DFT results

Calculations on the NbTcOsAl(110) surface (No. 216) with r²SCAN yield a surface energy σ of 2.69 J m-2.

With r²SCAN, we obtain for the LiZr2O3(11-20) surface (No. 193) a WF of 3.30 eV.

With r²SCAN, we obtain for antifluorite Rb2Se (Fm-3m) an atomic volume of 43.5 A^3/atom. In the lab, it shows a volume of 42.97 Å³/atom (diffraction).

With r²SCAN, we obtain for Zn2Hf5N4 (No. 194) a decomposition energy (negative if stable) of 63 meV atom⁻¹.

Calculations on the Sn3Te4(0001) surface (No. 166) with r²SCAN+rVV10 yield a WF of 4.98 eV.

Calculations on the Fe8Ga(10-10) surface (No. 148) with r²SCAN yield a surface energy σ of 2.33 J m-2.

Calculations on HgAl2SiSe4S2 (No. 81) with r²SCAN+rVV10 yield a G-modulus of 17 GPa and a modulus of elasticity in tension of 44 GPa.

With HSE06, we obtain for Ca8PbCu7F32 (No. 65) an atomic volume of 13.2 A^3/atom.

Calculations on CoN (No. 131) with r²SCAN yield a density of 6.24 g/cc, a decomposition energy (negative if stable) of 381 meV atom⁻¹, a cohesive energy of 4.39 eV/atom and an electronic DOS g(EF) of 0.32 per eV per atom.

Calculations on MgZrNi4 (F-43m) with r²SCAN yield a G-modulus of 78 GPa and a modulus of elasticity in tension of 201 GPa.

With r²SCAN, we obtain for LuNi3 (No. 221) a bulk elastic modulus of 148 GPa.

Calculations on Tl2WO6 (P212121) with HSE06 yield a formation energy from the elements of -1.24 eV/atom.